First-principles data

* hexagonal Ti-Nb-Al compound TiNbAl (space group P6$_3$/mmc, no. 194), [11-20], [1-100] shear strain component = +1.2%: DFT-HSE06 density of states within about 0.2 eV of the Fermi energy 0.287 states/eV per atom, E$_{strained}$ − E$_{unstrained}$ 0.691 meV/atom, shearing stress 1.133 GPa
* orthorhombic Fe-Al compound FeAl (space group Imma, no. 74), (001) biaxial strain, ε = +2%: r2SCAN+rVV10 density of states within about 0.2 eV of the Fermi energy 0.528 states/eV per atom, mean Fermi speed 4.134 10⁵ m/s, near-E$_F$ spin polarization -51.35 %, highest spin magnetic moment among all atomic sites 2.469 μ_B, E$_{strained}$ − E$_{unstrained}$ 8.812 meV/atom, mean biaxial stress (tension positive) 5.415 GPa [experimental value: unstrained FeAl (Pm-3m): ordered moment = 0 μB (for Fe)]
* tetragonal Mg-La-Ti compound Mg$_6$LaTi (space group P4/mmm, no. 123): BLYP (remark: not the ground state) density of states within about 0.2 eV of the Fermi energy 0.646 states/eV per atom, near-E$_F$ spin polarization 9.62 %, highest spin magnetic moment among all atomic sites 1.194 μ_B
* Ni7Ag (space group Fm-3m): DFT-HSE06 (remark: doubtful: the cells may be in different spin or electronic states, so their differences needn't come from the stated change) density of states within about 0.2 eV of the Fermi energy 0.198 states/eV per atom, near-E$_F$ spin polarization 21.24 %, highest spin magnetic moment among all atomic sites 1.202 μ_B
* tetragonal Sr-Hg-Ga compound SrHg$_3$Ga (space group I4mm, no. 107), +1.5% uniaxial deformation along [100]: optB88-vdW density of states within about 0.2 eV of the Fermi energy 0.453 states/eV per atom
* A15 V3Ga (space group Pm-3n): OFR2 density of states within about 0.2 eV of the Fermi energy 1.756 states/eV per atom
* TaNbAu3 (space group Cmcm): DFT-PBEsol density of states within about 0.2 eV of the Fermi energy 0.656 states/eV per atom
* tetragonal chromium oxide CrO (space group P4$_2$/mmc, no. 131): DFT-r2SCAN (remark: not the ground state) density of states within about 0.2 eV of the Fermi energy 0.274 states/eV per atom, mean Fermi speed 4.831 10⁵ m/s, near-E$_F$ spin polarization -33.22 %, highest spin magnetic moment among all atomic sites 3.227 μ_B